Simulation summary

YI3 [C2/m] by PBE+D3(BJ) => density 4.678 g cm⁻³, avg. NN distance rNN 3.017 angstrom, lattice constant a 7.442 angstrom, lattice parameter b 12.88 angstrom, unit cell dimension c 7.385 angstrom, lattice angle β of the conventional cell 109.6 deg [measured: YI3 (trigonal, R-3): density 4.62 g/cm³]
Sb2SC [P6_3/mmc, #194] by DFT (PBEsol) => density 6.491 g cm⁻³, avg. NN distance rNN 2.565 angstrom, lattice constant a 3.589 angstrom, unit cell dimension c 13.19 angstrom, ⟨d⟩ from the Sb site to its 3 NNs 2.472 angstrom
Li6In5Al [P3m1] by DFT (PBE) => density 4.534 g cm⁻³, avg. NN distance rNN 2.883 angstrom, lattice constant a 4.815 angstrom, unit cell dimension c 11.72 angstrom, ⟨d⟩ from the Al site to its 8 NNs 2.905 angstrom
Y2AgO4 [I4/mmm] by DFT (PBEsol) => density 6.369 g cm⁻³, avg. NN distance rNN 2.155 angstrom, lattice constant a 3.996 angstrom, unit cell dimension c 11.42 angstrom, ⟨d⟩ from the Ag site to its 4 NNs 1.998 angstrom
TaSiGe2 [R3m] by DFT (PBEsol) => density 6.520 g cm⁻³, avg. NN distance rNN 2.429 angstrom, lattice constant a 3.830 angstrom, unit cell dimension c 21.31 angstrom, ⟨d⟩ from the Ta site to its 4 NNs 2.538 angstrom
InGaO2 [P3m1, #156] by DFT (PBE) => density 5.086 g cm⁻³, avg. NN distance rNN 1.991 angstrom, lattice constant a 3.225 angstrom, unit cell dimension c 7.849 angstrom, ⟨d⟩ from the In site to its 4 NNs 2.567 angstrom
zincblende GaAs by DFT (PBE) => density 5.054 g cm⁻³, avg. NN distance rNN 2.490 angstrom, lattice constant a 5.750 angstrom, ⟨d⟩ from the As site to its 4 NNs 2.490 angstrom [measured: density 5.32 g/cm³ (semi-insulating), a = 5.653 Å (300 K, bulk)]
Pt2GeSi [P21/m] by DFT (PBEsol) => density 13.10 g cm⁻³, avg. NN distance rNN 2.440 angstrom, lattice constant a 5.654 angstrom, lattice parameter b 3.654 angstrom, unit cell dimension c 6.023 angstrom, lattice angle β of the conventional cell 90.30 deg
MgZn2O3 [Cmc21], Cmc21 order with 44% unlike pairs by DFT (PBE) => density 4.561 g cm⁻³, avg. NN distance rNN 1.993 angstrom, lattice constant a 3.300 angstrom, lattice parameter b 17.04 angstrom, unit cell dimension c 5.258 angstrom
Be3ZnS2Se2 [P3m1, #156] by DFT (PBEsol) => density 3.882 g cm⁻³, avg. NN distance rNN 2.158 angstrom, lattice constant a 3.610 angstrom, unit cell dimension c 11.92 angstrom, ⟨d⟩ from the Be site to its 4 NNs 2.191 angstrom
Co2IrSi6 [Immm, #71] by DFT (PBE) => density 6.447 g cm⁻³, avg. NN distance rNN 2.340 angstrom, lattice constant a 3.828 angstrom, lattice parameter b 5.606 angstrom, unit cell dimension c 11.49 angstrom, ⟨d⟩ from the Ir site to its 8 NNs 2.468 angstrom
Zr4Co4Sb3P [P-43m, #215] by DFT (PBE) => density 7.638 g cm⁻³, avg. NN distance rNN 2.577 angstrom, lattice constant a 6.007 angstrom, ⟨d⟩ from the P site to its 4 NNs 2.528 angstrom
CoNi2AgAl4 [P4/mmm] by DFT-LDA => density 6.614 g cm⁻³, avg. NN distance rNN 2.485 angstrom, lattice constant a 4.047 angstrom, unit cell dimension c 6.012 angstrom, ⟨d⟩ from the Co site to its 8 NNs 2.448 angstrom
TiCrCo4 [F-43m, #216], (001)-plane biaxial strain: -2.25% by DFT (PBE) => density 7.843 g cm⁻³, avg. NN distance rNN 2.419 angstrom, d_min(Cr–first shell) 2.696 angstrom, maximum distance from Cr to its first-shell neighbors 2.848 angstrom, out-of-plane strain ε⊥ for the (001) orientation 1.941 %
rocksalt CdS by PBE+D3(BJ) => density 6.002 g cm⁻³, avg. NN distance rNN 2.714 angstrom, lattice constant a 5.428 angstrom, minimum nearest-neighbour distance for Cd 2.714 angstrom [measured: a = 5.464 Å (powder); CdS (hexagonal, P63mc): density 4.8 g/cm³]
In3ScN4 [P3m1, #156] by DFT (r2SCAN) => density 6.055 g cm⁻³, avg. NN distance rNN 2.137 angstrom, lattice constant a 3.544 angstrom, unit cell dimension c 11.23 angstrom, ⟨d⟩ from the Sc site to its 4 NNs 2.112 angstrom
Ruddlesden-Popper Sr2HfO4 [I4/mmm] by DFT (PBEsol) => density 6.612 g cm⁻³, avg. NN distance rNN 2.149 angstrom, lattice constant a 4.070 angstrom, unit cell dimension c 12.67 angstrom
MnPtNi6 [P4/mmm, #123] by DFT (PBEsol) => density 11.12 g cm⁻³, avg. NN distance rNN 2.485 angstrom, lattice constant a 3.554 angstrom, unit cell dimension c 7.119 angstrom, ⟨d⟩ from the Mn site to its 12 NNs 2.489 angstrom
body-centered cubic K by DFT (PBEsol) => density 0.942 g cm⁻³ [measured: density 0.86 g/cm³ (bcc)]
Li2PdS2 [Immm, #71] by DFT (PBE) => density 3.315 g cm⁻³, avg. NN distance rNN 2.381 angstrom, lattice constant a 3.571 angstrom, lattice parameter b 4.653 angstrom, unit cell dimension c 11.12 angstrom, ⟨d⟩ from the S site to its 6 NNs 2.446 angstrom
Cr3Ir [Pm-3n, #223], -1.6% uniaxial strain parallel to [110] by DFT (r2SCAN) => density 11.90 g cm⁻³, avg. NN distance rNN 2.358 angstrom, d_min(Cr–first shell) 2.286 angstrom, maximum distance from Cr to its first-shell neighbors 2.842 angstrom, ⟨ε⊥⟩ 0.560 %
NiCo2S4 [Fd-3m, #227], +1.6% uniaxial strain parallel to [110] by DFT (PBEsol) => density 5.184 g cm⁻³, avg. NN distance rNN 2.162 angstrom, d_min(S–first shell) 2.138 angstrom, maximum distance from S to its first-shell neighbors 2.224 angstrom, ⟨ε⊥⟩ -0.527 %
χ-WCo3 by DFT (PBEsol) => density 13.45 g cm⁻³, avg. NN distance rNN 2.463 angstrom, lattice constant a 5.044 angstrom, unit cell dimension c 4.043 angstrom, ⟨d⟩ from the Co site to its 12 NNs 2.502 angstrom [measured: a = 5.12, c = 4.116 Å (quoted from experiment)]
In8MoSSe6 [P3m1, #156] by r²SCAN+rVV10 => density 5.647 g cm⁻³, avg. NN distance rNN 2.621 angstrom, lattice constant a 3.967 angstrom, unit cell dimension c 32.81 angstrom, ⟨d⟩ from the Mo site to its 3 NNs 2.462 angstrom
ZrHfS4 [P3m1, #156] by rev-vdW-DF2 => density 4.898 g cm⁻³, avg. NN distance rNN 2.554 angstrom, lattice constant a 3.636 angstrom, unit cell dimension c 23.57 angstrom, ⟨d⟩ from the Hf site to its 6 NNs 2.547 angstrom
CoNi3Ge2Si2 [Pm, #6] by DFT (PBEsol) => density 7.337 g cm⁻³, avg. NN distance rNN 2.288 angstrom, lattice constant a 5.283 angstrom, lattice parameter b 3.264 angstrom, unit cell dimension c 5.729 angstrom, lattice angle β of the conventional cell 90.14 deg
Mg4SeTe3 [P-4m2, #115] by DFT (PBEsol) => density 3.692 g cm⁻³, avg. NN distance rNN 2.714 angstrom, lattice constant a 4.477 angstrom, unit cell dimension c 12.55 angstrom, ⟨d⟩ from the Mg site to its 4 NNs 2.735 angstrom
Cs2NaInCl6 [Fm-3m] by DFT (PBE) => density 3.296 g cm⁻³, avg. NN distance rNN 2.831 angstrom, lattice constant a 10.75 angstrom, ⟨d⟩ from the In site to its 6 NNs 2.555 angstrom [measured: a = 10.53 Å (cubic double perovskite, 300 K, powder X-ray diffraction refinement)]
ZnHf2O5 [Cmcm, #63] by DFT (PBEsol) => density 7.905 g cm⁻³, avg. NN distance rNN 2.003 angstrom, lattice constant a 3.933 angstrom, lattice parameter b 10.25 angstrom, unit cell dimension c 10.47 angstrom, ⟨d⟩ from the Hf site to its 6 NNs 2.077 angstrom
AuCu3-type ScIn3 [Pm-3m, #221] by DFT (PBEsol) => density 7.312 g cm⁻³, avg. NN distance rNN 3.150 angstrom, lattice constant a 4.455 angstrom, ⟨d⟩ from the Sc site to its 12 NNs 3.150 angstrom [measured: a = 4.477 Å (Cu3Au type)]
TaNb2AsO10 [Pm, #6] by DFT (r2SCAN) => density 5.368 g cm⁻³, avg. NN distance rNN 1.828 angstrom, lattice constant a 3.910 angstrom, lattice parameter b 3.767 angstrom, unit cell dimension c 12.64 angstrom, lattice angle β of the conventional cell 90.03 deg
NiW2 [Fm-3m, #225] by DFT (PBEsol) => density 15.20 g cm⁻³, avg. NN distance rNN 2.473 angstrom, lattice constant a 5.712 angstrom, ⟨d⟩ from the W site to its 4 NNs 2.473 angstrom